Calculated properties

rhombohedral TaAgO3 [R3c, No. 161], on the r2SCAN structure; G0W0 from HSE06; computed energy gap 4.0 eV
D023 Al3Hf; r2SCAN meta-GGA; unit-cell edge length a 3.973 Å; lattice constant c 17.054 Å; vs experimental value: a = 3.89 Å (TiAl3 type (DO22), high-temperature form)
Sr5Nb4O15 [P-3c1]; HSEsol (remark: of the electrons alone, at long wavelengths); index of refraction 2.07; birefringence magnitude 0.124
cubic TlCl [Pm-3m, No. 221]; revTPSS; V/N 28 Å3/atom; vs experimental value: volume 29.68 Å³/atom (diffraction)